DFT results

Crystal  Symmetry  System  Theory  Remark  Result  lab value
scheelite-type lead(II) tungstate  I4_1/a, no. 88  -  r²SCAN  -  average volume per atom 15 Å^3/atom  volume = 14.91 Å³/atom (diffraction)
B1 lithium hydride  -  Hg at the Li position (Hg(Li)), 1 in 27  GGA-PBEsol  -  maximum atom-resolved spin moment 0.195 Bohr magnetons  -
Zn6SeTe5(100) slab  C2, no. 5  12.7 Å film  HSE06@PBE  -  CBM depth below vacuum 3.3 eV  -
Re3Al  Cmcm, no. 63  C at the Al position (C(Al)), 1 in 6  r²SCAN  -  unit-cell edge length a 2.851 Å; lattice parameter b 10.56 Å; length of lattice vector c 7.524 Å; mean distance between the dopant and its 10 nearest neighbours 2.538 Å; relative change in mean atomic volume -3.526 %  -
Ta7W  Im-3m, no. 229  -  GGA-PBEsol  -  near-Fermi-level density of states (DOS, window half-width ≈ 0.4 eV) 1.182 states/eV per atom  -
marcasite-type nickel diantimonide  -  neutral vacant Sb site (Va(Sb)), 24-atom cell  r²SCAN  -  mean outward displacement of first-shell atoms from the defect site 0.077 Å; largest displacement magnitude among host-lattice atoms 0.187 Å  -
CuPt-ordered Ga0.5Al0.5As(11-20) slab  R3m, no. 160  4.0 Å film  GGA-PBEsol  -  calculated E_gap 1.7 eV  -
chalcopyrite silver gallium diselenide(110) slab  -  4.2 Å film  PBEsol+D3  -  ionization potential 6.1 eV  -
ordered Zn0.5Cd0.5S0.25Se0.25Te0.5  Pmm2, no. 25  -  Stillinger-Weber (force field)  -  S-wave velocity of the polycrystalline material 2.234 km s⁻¹; elastic Debye temperature θ_D 247.2 K  -
YN (yttrium mononitride)  -  thin (001)-oriented layer, about 15 Å thick  GGA-PBEsol  -  CBM depth below vacuum 3.2 eV  -
C49 titanium disilicide  Cmcm, no. 63  -  optB88-vdW  -  near-Fermi-level density of states (DOS, window half-width ≈ 0.4 eV) 0.288 states/eV per atom  -
Re3MoO12  P4/mmm  neutral Re interstitial, 32-atom cell  AM05  doubtful  near-Fermi-level density of states (DOS, window half-width ≈ 0.4 eV) 0.240 states/eV per atom  -
TaVC2  R-3m, no. 166  -  r²SCAN  -  E_f -0.6 eV/atom  -
alpha-titanium(III) chloride  -  -  PBE+D3(BJ)  -  unit-cell edge length a 5.955 Å; length of lattice vector c 17.61 Å; ρ 2.841 g/cm^3; mean NN distance 2.411 Å; average layer spacing d_avg 5.870 Å  a = 6.12, c = 17.5 Å (α, 298 K), density = 2.66 g/cm³ (α, 293 K, pycnometry)
Ru2SnSeS2(010) slab  Pc, no. 7  18.1 Å film  GGA-PBEsol  -  calculated E_gap 0.0 eV  -
Ba2PbZn3O6  C2  -  GGA-PBEsol  doubtful  harmonic average of the effective mass of holes over crystal directions 1.850 m₀  -